Q: What does HSE06 hybrid DFT give for FeSbS [P21/c]?
A: The theoretical E_g is 1.39 eV.

Q: What does DFT (PBEsol) give for In3Sc2YS6 [C2/m]?
A: The ΔE_f is -1.38 eV per atom.

Q: What does DFT-LDA give for Al2In2SbAs3 [Cm] (remark: without LO-TO splitting)?
A: The highest optical phonon frequency at Γ is 352 cm^-1.

Q: What does rVV10 give for Zr2WS6 [C2/m]?
A: The lowest optical-branch frequency at the BZ center (negative for an imaginary mode) is 65.90 cm^-1.

Q: What does PET-OMAD-S (machine-learned potential) give for Zn2CdMg2Se5 [I-4m2]?
A: The C44 is 24.23 GPa, the Poisson's ratio ν_H in the Hill approximation is 0.347, the polycrystalline longitudinal sound velocity is 4.121 km/s, the aggregate shear-wave velocity V_S is 1.996 km/s and the elastic-constant Debye temperature T_D is 228.6 K.

Task: estimate the LDA+SOC result for Cd2GeSiN4 [I-4] (remark: doubtful: it includes the strain energy of another functional's geometry).
Answer: ΔE_f -0.53 eV per atom

Q: What does vdW-DF3-opt1 give for Zr3TeSe5 [P31m] (in the unit cell of Ti3TeSe5)?
A: The electronic density of states near the Fermi level (within about 0.2 eV) is 0.263 states/eV per atom.

As measured, unstrained FeTaSb (cubic half-Heusler, F-43m) has a = 5.938 Å (ceramic, powder XRD).
Task: estimate the r2SCAN meta-GGA result for half-Heusler FeTaSb ((111) plane strained biaxially by +1.6%).
Answer: a 5.953 angstrom, density 11.29 g cm⁻³, mean NN distance 2.529 angstrom, distance from iron to the closest atom in its first coordination shell 2.518 angstrom, distance from Fe to its farthest first-shell neighbor 2.598 angstrom and relative change in the (111) interplanar spacing -1.365 %

Task: estimate the DFT-LDA result for YAu2Si2 [I4/mmm] (remark: without LO-TO splitting).
Answer: highest optical phonon frequency at Γ 513 cm^-1

Task: estimate the PET-OMat-S (machine-learned potential) result for Ba3Hf2O7 [I4/mmm].
Answer: mean atomic volume 16.2 Å³/atom

Q: What does PET-OMat-S (machine-learned potential) give for copper(II) metasilicate [R-3]?
A: The lowest optical-branch frequency at the BZ center (negative for an imaginary mode) is 131.8 cm^-1.

Task: estimate the DFT-LDA result for K3BO3 [P6_3/m] (remark: doubtful).
Answer: hole effective mass (harmonic mean over directions) 8.020 m0

Experiment gives ZnS (phase not stated) a band gap of 3.68 eV (300 K, direct).
Q: What does r2SCAN+D3(BJ) give for zinc(II) sulfide [P3m1]?
A: The theoretical E_g is 2.75 eV.

Task: estimate the r2SCAN+D3(BJ) result for Sn3Se4Te2 [P-3m1] (+1.6% uniaxial strain parallel to [11-20]).
Answer: mean atomic volume 28.4 Å³/atom

Q: What does r2SCAN meta-GGA give for AuCs3C4N4 [R3c]?
A: The theoretical E_g is 4.47 eV.

Task: estimate the HSE06+BSE result for K3HCl2 [P-3m1] (+1.5% uniaxial strain parallel to [11-20]).
Answer: lowest direct exciton binding energy 1.641 eV, lowest bright exciton energy 3.607 eV and refractive index at 589 nm including excitonic effects 1.792